Computed values

Ga2MgSc2 [P4/mbm, No. 127], (001) plane strained biaxially by +1% by DFT-r2SCAN → lattice constant a 7.261 Å, lattice constant c 3.796 Å, density 4.210 g/cm³, mean distance to the nearest neighbour 2.711 Å, shortest distance from Ga to its first shell of neighbours 2.528 Å, longest distance from Ga to its first shell of neighbours 2.904 Å [lab value: unstrained Ga2MgSc2 (P4/mbm): a = 7.158, c = 3.917 Å (293 K, diffraction)]
ordered In0.5Al0.5P0.5As0.5 [Pm, No. 6], +1.5% uniaxial deformation along [010] by DFT-r2SCAN → lattice constant a 7.047 Å, lattice constant b 4.147 Å, lattice constant c 9.998 Å, density 4.223 g/cm³, mean distance to the nearest neighbour 2.460 Å, shortest distance from P to its first shell of neighbours 2.374 Å
ordered InAs0.25P0.75 [P1, No. 1], ordered Cm structure with 42% unlike-atom pairs by DFT-PBE → lattice constant a 4.242 Å, lattice constant b 7.350 Å, lattice constant c 8.156 Å, density 4.795 g/cm³, mean distance to the nearest neighbour 2.590 Å
AgORb [I4/mmm, No. 139], (001) plane strained biaxially by -0.5% by DFT-r2SCAN → lattice constant a 9.986 Å, lattice constant c 5.822 Å, density 4.790 g/cm³, mean distance to the nearest neighbour 2.302 Å, shortest distance from O to its first shell of neighbours 2.049 Å, longest distance from O to its first shell of neighbours 2.049 Å [lab value: unstrained AgORb (I4/mmm): a = 10.025, c = 5.67 Å]
ordered Sn0.125Si0.875 [R3, No. 146], external pressure of 6 GPa by DFT-PBEsol → lattice constant a 9.428 Å, lattice constant c 5.595 Å, density 3.647 g/cm³, mean distance to the nearest neighbour 2.349 Å, shortest distance from Si to its first shell of neighbours 2.302 Å, longest distance from Si to its first shell of neighbours 2.765 Å
Co4F2O9Pb2 [C2/m, No. 12] by PBE+U → lattice constant a 14.35 Å, lattice constant b 3.870 Å, lattice constant c 10.12 Å, β of the conventional cell 134.8 °
Mn11ReY [Imm2, No. 44] by DFT-PBE → lattice constant a 4.617 Å, lattice constant b 8.408 Å, lattice constant c 8.518 Å
SrNi2Ge2 [I4/mmm], at 9 GPa by DFT-PBE → lattice constant a 4.079 Å, lattice constant c 9.932 Å, density 7.040 g/cm³, mean distance to the nearest neighbour 2.509 Å, shortest distance from Sr to its first shell of neighbours 3.177 Å, longest distance from Sr to its first shell of neighbours 4.079 Å [lab value: SrNi2Ge2 (I4/mmm) at ambient pressure: a = 4.17, c = 10.25 Å]
Nb8Ni2SnSi [P422], +2.25% biaxial strain in the (110) plane by DFT-PBEsol → lattice constant a 6.265 Å, lattice constant c 5.164 Å, density 8.259 g/cm³, mean distance to the nearest neighbour 2.575 Å, shortest distance from Sn to its first shell of neighbours 2.582 Å, longest distance from Sn to its first shell of neighbours 2.848 Å
CdMgS3Zn [P3m1, No. 156] by DFT-PBE → lattice constant a 4.020 Å, lattice constant c 9.882 Å, density 3.582 g/cm³, mean distance to the nearest neighbour 2.427 Å
CdI2-type iron(II) bromide, +1% uniaxial deformation along [11-20] by rev-vdW-DF2 → lattice constant a 3.676 Å, lattice constant c 6.198 Å, density 4.906 g/cm³, mean distance to the nearest neighbour 2.598 Å, shortest distance from Fe to its first shell of neighbours 2.598 Å, longest distance from Fe to its first shell of neighbours 2.609 Å [lab value: unstrained FeBr2 (CdI2-type, P-3m1): a = 3.776 Å; unstrained FeBr2 (P-3m1): density 4.6 g/cm³]
titanium diselenide (TiSe2), ultrathin sheet by DFT-PBE → lattice constant a 3.537 Å, mean distance to the nearest neighbour 2.565 Å, height between the outermost atoms 3.104 Å, shortest distance from Ti to its first shell of neighbours 2.565 Å, longest distance from Ti to its first shell of neighbours 2.565 Å
wurtzite indium nitride [P6_3mc, No. 186], (0001) plane strained biaxially by -0.8% by DFT (LDA) → lattice constant a 3.470 Å, lattice constant c 5.692 Å, density 7.206 g/cm³, mean distance to the nearest neighbour 2.126 Å, shortest distance from N to its first shell of neighbours 2.126 Å, longest distance from N to its first shell of neighbours 2.137 Å [lab value: unstrained InN (wurtzite, P63mc): a = 3.538, c = 5.703 Å, density 6.88 g/cm³ (300 K)]
AlGa6N7 [C2/m, No. 12] by DFT-PBE → lattice constant a 9.488 Å, lattice constant b 4.239 Å, lattice constant c 6.709 Å, density 6.755 g/cm³, mean distance to the nearest neighbour 2.099 Å, β of the conventional cell 98.12 °
chalcopyrite-type zinc tin phosphide, +1.5% uniaxial deformation along [001] by DFT-PBEsol → lattice constant a 5.596 Å, lattice constant c 11.45 Å, density 4.558 g/cm³, mean distance to the nearest neighbour 2.406 Å, shortest distance from Sn to its first shell of neighbours 2.522 Å, longest distance from Sn to its first shell of neighbours 2.522 Å [lab value: unstrained ZnSnP2 (I-42d): a = 5.65, c = 11.3 Å; unstrained ZnSnP2 (chalcopyrite, I-42d): density 4.53 g/cm³ (from lattice constants)]
ordered TiSTe0.75Se0.25, ultrathin sheet by DFT (LDA) → lattice constant a 6.880 Å, mean distance to the nearest neighbour 2.470 Å, height between the outermost atoms 3.182 Å
In3Ni2 [P-3m1, No. 164], (11-20) plane strained biaxially by +1.5% by DFT-PBEsol → lattice constant a 4.378 Å, lattice constant c 5.356 Å, density 8.749 g/cm³, mean distance to the nearest neighbour 2.628 Å, shortest distance from In to its first shell of neighbours 2.614 Å, longest distance from In to its first shell of neighbours 3.186 Å [lab value: unstrained In3Ni2 (δ', D5_13, P-3m1): a = 4.387, c = 5.295 Å]
ordered Sn0.25Ge0.25Si0.5O2 [Cmm2, No. 35] by DFT-PBE → lattice constant a 6.205 Å, lattice constant b 6.349 Å, lattice constant c 5.808 Å, density 5.450 g/cm³, mean distance to the nearest neighbour 1.829 Å, shortest distance from Si to its first shell of neighbours 1.781 Å
GeO7SiY2 [Cm, No. 8], (010) plane strained biaxially by -1.5% by DFT-PBE → lattice constant a 6.876 Å, lattice constant b 9.304 Å, lattice constant c 4.820 Å, density 4.303 g/cm³, mean distance to the nearest neighbour 1.790 Å, shortest distance from Ge to its first shell of neighbours 1.750 Å
GeO4Pb3 [Cm, No. 8], external pressure of 3 GPa by rev-vdW-DF2 → lattice constant a 4.957 Å, lattice constant b 4.860 Å, lattice constant c 11.08 Å, density 9.435 g/cm³, mean distance to the nearest neighbour 2.124 Å, mean distance from the Pb site to its first shell of neighbours 2.453 Å
C3TaTiW [P3m1, No. 156] by DFT-PBEsol → lattice constant a 3.085 Å, lattice constant c 7.549 Å, density 11.97 g/cm³, mean distance to the nearest neighbour 2.173 Å, shortest distance from Ta to its first shell of neighbours 2.194 Å, longest distance from Ta to its first shell of neighbours 2.208 Å
Ba2CoO6V [P-3m1, No. 164] by PBE+U → lattice constant a 5.760 Å, lattice constant c 4.811 Å
zirconium monosilicide (ZrSi) [F-43m, No. 216], external pressure of 12 GPa by DFT-PBEsol → lattice constant a 5.723 Å, density 4.227 g/cm³, mean distance to the nearest neighbour 2.478 Å [lab value: ZrSi (FeB type, Pnma) at ambient pressure: density 5.65 g/cm³ (x-ray)]
ordered Hg0.5Zn0.5Se [P3m1, No. 156] by DFT-PBEsol → lattice constant a 4.145 Å, lattice constant c 6.877 Å, density 6.880 g/cm³, mean distance to the nearest neighbour 2.503 Å
LaMn2O6Y [P-3m1, No. 164] by DFT-PBEsol → lattice constant a 3.681 Å, lattice constant c 11.15 Å, density 5.506 g/cm³, mean distance to the nearest neighbour 1.989 Å
CNTa2W2 [P2/m, No. 10], +1.5% uniaxial deformation along [100] by DFT-r2SCAN → lattice constant a 4.838 Å, lattice constant b 3.052 Å, lattice constant c 5.293 Å, density 16.06 g/cm³, mean distance to the nearest neighbour 2.139 Å, shortest distance from Ta to its first shell of neighbours 2.149 Å
Zr4Ni2In5 [P2/m] by DFT-PBE → lattice constant a 7.520 Å, lattice constant b 3.339 Å, lattice constant c 9.061 Å, β of the conventional cell 94.50 °
K4CoNi3F12 [Im-3m] by PBE+U → lattice constant a 8.157 Å
KO6Ti2Y [P4/mmm, No. 123], external pressure of 6 GPa by DFT-PBE → lattice constant a 3.855 Å, lattice constant c 7.702 Å, density 4.638 g/cm³, mean distance to the nearest neighbour 2.074 Å, shortest distance from Ti to its first shell of neighbours 1.911 Å, longest distance from Ti to its first shell of neighbours 1.943 Å
InN4Sc2Y [I-4m2, No. 119], (001) plane strained biaxially by +1.5% by DFT-r2SCAN → lattice constant a 4.725 Å, lattice constant c 9.185 Å, density 5.662 g/cm³, mean distance to the nearest neighbour 2.248 Å, shortest distance from Y to its first shell of neighbours 2.364 Å, longest distance from Y to its first shell of neighbours 2.380 Å
Cu2P2Si [Pmmm, No. 47], external pressure of 20 GPa by DFT-r2SCAN → lattice constant a 2.726 Å, lattice constant b 3.938 Å, lattice constant c 5.909 Å, density 5.684 g/cm³, mean distance to the nearest neighbour 2.292 Å, shortest distance from Cu to its first shell of neighbours 2.261 Å
In3Pt3Sn2 [Pmm2, No. 25], (100) plane strained biaxially by -1% by DFT-PBE (remark: doubtful: the k-mesh, or the interpolation on it, may be too coarse) → lattice constant a 3.063 Å, lattice constant b 8.538 Å, lattice constant c 7.018 Å, density 10.56 g/cm³, mean distance to the nearest neighbour 2.791 Å, shortest distance from In to its first shell of neighbours 2.761 Å